r2SCAN meta-GGA run on Fr2AsOCl4F in I4mm, uniaxial [001] strain of -0.8% finished: theoretical band gap = 2.3 eV
r2SCAN meta-GGA run on LaY4Cu in P4/mmm, keeping the LaY4Ag lattice finished: theoretical band gap = 0.0 eV
HSE06 hybrid DFT run on Nb3C2 in P-3m1 finished: theoretical band gap = 0.0 eV
HSE06 hybrid DFT run on TaW2MoN4 in Pmm2 finished: theoretical band gap = 0.0 eV
r²SCANh run on Nb2FePtSn2 in I-42d finished: theoretical band gap = 1.2 eV
DFT-LDA run on Hf2Zr3N4 in P-3m1 finished: theoretical band gap = 0.0 eV
r²SCAN0 run on Co2GeS4 in I-42m finished: theoretical band gap = 4.0 eV
optPBE-vdW run on Sn2Ge4Si3C3 in Cm finished: theoretical band gap = 0.0 eV
WC+SOC run on CaSnS2 in P4/mmm (remark: doubtful: so small a gap may close between the k-points) finished: theoretical band gap = 0.1 eV
HSE06 hybrid DFT run on AlB3SbAs3 in Cm finished: theoretical band gap = 1.0 eV
HSE06 hybrid DFT run on BaSr2CaS4 in Cmmm finished: theoretical band gap = 3.2 eV
GW (G₀W₀@PBEsol) run on In2Al5Sb4As3 in R3m, P = 3 GPa finished: theoretical band gap = 1.3 eV
HSE06 hybrid DFT run on SrZnO2 (strontium zinc oxide) in Cmcm finished: theoretical band gap = 3.8 eV; vs measured: SrZnO2 (Pnma): band gap = 3.95 eV (nanostructure, optical absorption edge)
HSE06 hybrid DFT run on WTi3C4 in Amm2 finished: theoretical band gap = 0.0 eV
HSE06 hybrid DFT run on TiSe (titanium monoselenide) in P63/mmc finished: theoretical band gap = 0.0 eV
PBE0 run on ordered PbS0.8Te0.2 in R-3m, (11-20) biaxial strain, ε = +1% finished: theoretical band gap = 1.4 eV
TASK run on CrAg3Te4 in P-43m finished: theoretical band gap = 0.0 eV
vdW-DF3-opt1 run on D022 NbPd3 in I4/mmm, +1.8% shear strain between [110] and [001] finished: theoretical band gap = 0.0 eV
r²SCAN+rVV10 run on MgTiRuIr in F-43m, (111) biaxial strain, ε = -2% finished: theoretical band gap = 0.0 eV
HSE06 hybrid DFT run on AlBiO4 in P3121 finished: theoretical band gap = 2.9 eV
r2SCAN meta-GGA run on TiGeSi in P4/mmm, on the lattice of WGeSi finished: theoretical band gap = 0.0 eV
GGA-PBEsol run on SnSi6C in P-42m, +2.4% (001) biaxial strain, out-of-plane dimension fixed finished: theoretical band gap = 0.0 eV
DFT-LDA run on BaAlGaB2O7 in R3, uniaxially strained by +2.4% along [11-20], zero transverse strain finished: theoretical band gap = 4.2 eV
DFT-LDA run on YAgS2 in P-421m finished: theoretical band gap = 1.2 eV
LMBJ run on scheelite-type barium tungstate in I41/a, (001) biaxial strain, ε = -3% finished: theoretical band gap = 5.8 eV
HSE06 hybrid DFT run on Sc6NiPd2Zn3 in Cmmm finished: theoretical band gap = 0.0 eV
HSE06 hybrid DFT run on ordered GaP0.2Sb0.8 in R3m, keeping the In5PSb4 lattice finished: theoretical band gap = 0.0 eV
TASK run on defect stannite ZnIn2Se4 in I-42m finished: theoretical band gap = 2.1 eV; vs measured: ZnIn2Se4 (I-42m): band gap = 1.82 eV (film, 293 K, optical absorption)
HSEsol run on Ni5SiAs in P4/mmm finished: theoretical band gap = 0.0 eV
DFT-LDA run on Al4P2AsSb in R3m, (0001) biaxial strain, ε = +3% finished: theoretical band gap = 0.5 eV
OFR2 run on BaO4 in C2/c finished: theoretical band gap = 0.0 eV
GGA-PBEsol run on AlBiSbInO6 in R3, P = 2 GPa finished: theoretical band gap = 2.7 eV